Sc2TiO5 [Cmcm] / r²SCAN+rVV10 / ΔHf -3.70 eV/atom
Na2Y2Zr2N5 [P-3m1] / r²SCAN+rVV10 / magnetic moment 0.00 μ_B/atom
MnFeAl3Si [Amm2] / DFT (r2SCAN) / mass per unit volume 5.00 g/cm³ / formation energy with respect to competing phases 45 meV atom⁻¹ / atomization energy per atom 4.13 eV/atom
Ti4C2O [C2/m], He_{i} / DFT (r2SCAN) / binding energy for single-He insertion -2.54 eV / lattice volume expansion due to a single helium interstitial 4.3 Å^3 / total magnetic moment of the cell with one extra He atom relative to the pristine cell 0.00 μB
K4Cu2Te2S [I-42m] / hybrid DFT (HSE06) / calculated min. direct gap 1.90 eV
NiPt [Pm] / DFT (r2SCAN) / K0 223 GPa
Rb2Ba5Hf2O8 [I4mm] / r²SCAN+rVV10 / mass per unit volume 5.19 g/cm³ / atomization energy per atom 5.69 eV/atom
LuPtSn [F-43m] / DFT (r2SCAN) / ΔHf -1.12 eV/atom
AlZr2SiTe2 [P-4m2] / DFT (r2SCAN) / average volume per atom 23.2 Å³ per atom
NaIn2AlF6 [Fm-3m] / DFT (r2SCAN) / ΔHf -2.87 eV/atom
WMoS4 [Pmma] / hybrid DFT (HSE06) / calculated band gap 1.45 eV [lab value: WMoS4 (alloy, P63/mmc): band gap 1.4 eV (photoluminescence at ambient conditions)]
In8SbAs7(1 1 0) [F-43m] / HSE06, as a correction to r²SCAN+rVV10 / ionization energy I from DFT-HSE06 5.08 eV / E_vac − E_CBM (HSE06, most stable face) 4.70 eV
SiC [Pnnm] / evGW0 from r²SCAN / evGW0 direct band gap 4.21 eV [lab value: SiC (3C, F-43m): smallest direct gap 6.0 eV (298 K)]
SrRh3O6 [Pnma] / DFT (r2SCAN) / mass per unit volume 7.02 g/cm³ / formation energy with respect to competing phases 3 meV atom⁻¹ / atomization energy per atom 4.94 eV/atom / density of states at the Fermi level 0.36 per eV per atom
TlTi6O4N4 [P21/m] / DFT (r2SCAN) / mass per unit volume 5.70 g/cm³ / formation energy with respect to competing phases 64 meV atom⁻¹ / atomization energy per atom 6.35 eV/atom / density of states at the Fermi level 0.34 per eV per atom
Sc2Ir3Al9 [C2/c] / DFT (r2SCAN) / mean E_vac for a set of vacancies 2.29 eV